Calculated properties

A neutral Li interstitial in beta-CdH₂O₂ (calculated in a cell of 30 atoms) was studied in r²SCAN+D3(BJ), where its calculated widest gap near the Fermi level equals 2.168 eV and its calculated gap between filled and empty levels equals 0.000 eV. Measurements on CdH2O2 (P-3m1) find a band gap of 4.45 eV (nanostructure, 40 nm, optical absorption).
Within mBJ, monoclinic ordered Ge₀.₄Si₀.₆ (space group C2/m, monoclinic) is found to have a calculated widest gap near the Fermi level of 1.117 eV and a calculated gap between filled and empty levels of 1.117 eV.
Within PBE, rhombohedral B₂CSe (space group R3m, rhombohedral) is found to have a calculated widest gap near the Fermi level of 0.557 eV and a calculated gap between filled and empty levels of 0.557 eV.
Zr-site Bi in cubic BaO₃Zr (substitution level 1/8) was studied in PBE, where its calculated widest gap near the Fermi level equals 1.270 eV and its calculated gap between filled and empty levels equals 0.000 eV. When undoped BaO3Zr (cubic perovskite, Pm-3m) is measured, the band gap is 5.3 eV.
Within B3LYP, rhombohedral ordered Ga₀.₂Al₀.₈N (space group R3m, rhombohedral) is found to have a calculated widest gap near the Fermi level of 4.811 eV and a calculated gap between filled and empty levels of 4.811 eV.
Within HSEsol, Ti-site Bi in a sheet of ordered Zr₀.₅Ti₀.₅PCl (substitution level 1/6) (remark: doubtful) is found to have a calculated widest gap near the Fermi level of 0.722 eV.
Within AM05, Ti-site Sb in rhombohedral BaO₃Ti (substitution level 1/7) is found to have a calculated widest gap near the Fermi level of 2.204 eV and a calculated gap between filled and empty levels of 0.000 eV. As measured, undoped BaO3Ti (tetragonal, P4mm) has a band gap of 3.2 eV.
Within PBE+D3(BJ), Mo-site W (next to 6 S) in trigonal MoSSe (space group P-3m1, trigonal) (substitution level 1/12) is found to have a calculated widest gap near the Fermi level of 0.680 eV and a calculated gap between filled and empty levels of 0.680 eV. As measured, MoSSe (Janus 1H monolayer, P3m1) has an optical gap of 1.75 eV (monolayer, 77 K, photoluminescence).
Within PBE, a neutral Cu interstitial in rhombohedral N₂SiZn (space group R3m, rhombohedral) (calculated in a cell of 28 atoms) is found to have a calculated widest gap near the Fermi level of 0.417 eV and a calculated gap between filled and empty levels of 0.000 eV.
Within r2SCAN, a neutral O vacancy (site 3 of 3) in ZrTi3O8 (space group C222) (36-atom cell) (remark: doubtful: the moment doesn't fit the electron count, so bands are partly filled on this k-mesh) is found to have a calculated widest gap near the Fermi level of 2.778 eV and a calculated gap between filled and empty levels of 0.000 eV.
Within PBE+D3, Mg-site Ga in cadmium dolomite (Mg₀.₅Cd₀.₅CO₃) (substitution level 1/4) is found to have a calculated widest gap near the Fermi level of 3.342 eV and a calculated gap between filled and empty levels of 0.000 eV.
Within PBEsol, a nanosheet of GeSb₂SeTe₃ is found to have a calculated widest gap near the Fermi level of 0.308 eV and a calculated gap between filled and empty levels of 0.308 eV.